First-principles data

SG4 predicts that TiMo₈ (I4/mmm, tetragonal) has an atomic volume of 15.4 Å³ per atom. DFT-PBEsol gives Ca₂WInO₆ (Fm3̄m, cubic) (at 4 GPa) an atomic volume of 12.7 Å³ per atom. r2SCAN+D3(BJ) predicts that TaHf₂Se₆ (C2/m, monoclinic) has an atomic volume of 24.5 Å³ per atom. r2SCAN+D3(BJ) predicts that PAt3 (R-3) (+1.5% biaxial strain in the (0001) plane) has an atomic volume of 41.9 Å³ per atom. DFT-r2SCAN gives BaPd₂Si₂ (P4/nmm, tetragonal) an atomic volume of 20.9 Å³ per atom. DFT-HSE06 predicts that Ti₄Mo₃ (Cm, monoclinic) has an atomic volume of 16.0 Å³ per atom. HSE06+D3(BJ) gives C₂₈H₂₄N₂O₄S₄ (P1̄, triclinic) (at 1.5 GPa) (remark: doubtful: the cell isn't fully relaxed) an atomic volume of 9.3 Å³ per atom. Experiment gives C28H24N2O4S4 (P-1) at ambient pressure a volume of 10.78 Å³/atom (296 K, diffraction). DFT-PBEsol gives VIrCoSn (F-43m) an atomic volume of 14.4 Å³ per atom. SevenNet-0 (machine-learned potential) gives Cu₂CoSiTe₄ (I4̄2m, tetragonal) (remark: not the ground state) an atomic volume of 25.9 Å³ per atom. DFT-r2SCAN predicts that PbHg4S5 (I4/mmm) has an atomic volume of 22.2 Å³ per atom. MACE-MPA-0 (machine-learned potential) gives WMoCo₆ (P6̄m2, hexagonal) an atomic volume of 11.6 Å³ per atom. GFN1-xTB (tight binding) predicts that Ga₃AlP₂SbAs (P1, triclinic) (at 2 GPa) has an atomic volume of 23.0 Å³ per atom.